DFT results

[r2SCANh] Y11Ga20SbO48 (F222): calculated least direct gap = 3.88 eV, density = 5.88 g/cm³
[HSE06] Ag2CuPS4 (I-42m): calculated least direct gap = 1.42 eV, calculated band gap with spin-orbit coupling = 1.42 eV, density = 4.45 g/cm³, energy above competing phases = 59 meV/atom
[HSE06] AgHg2InS4 (Cm): calculated least direct gap = 0.69 eV, calculated band gap with spin-orbit coupling = 0.68 eV
[HSE06] Si4Te5Se3 (P21/c): calculated least direct gap = 2.23 eV
[HSE06] Na2BaGeTe4 (I-42m): calculated least direct gap = 1.27 eV, calculated band gap with spin-orbit coupling = 1.21 eV
[HSE06] wurtzite-stannite Cu2CdGeS4 (Pmn21): calculated least direct gap = 1.67 eV, calculated band gap with spin-orbit coupling = 1.66 eV [measured: band gap 2.05 eV (orthorhombic wurtzite-like, quoted from earlier experiment), band gap 2.04 eV (powder, external quantum efficiency edge)]
[HSE06] CaTe2O7 (Imma): calculated least direct gap = 2.87 eV
[HSE06] CoAsTe (P213): calculated least direct gap = 1.16 eV
[r2SCAN+U] mcbirneyite (Cu3V2O8): calculated least direct gap = 1.83 eV
[HSE06] Li2InBS4 (Pc): calculated least direct gap = 4.01 eV, calculated band gap with spin-orbit coupling = 4.00 eV, density = 2.96 g/cm³, energy above competing phases = 25 meV/atom
[HSE06] Na2ScGaSe4 (P2/m): calculated least direct gap = 2.09 eV, calculated band gap with spin-orbit coupling = 2.06 eV, density = 4.16 g/cm³, energy above competing phases = 41 meV/atom
[HSE06] Pb2As2O7 (C2/m): calculated least direct gap = 3.66 eV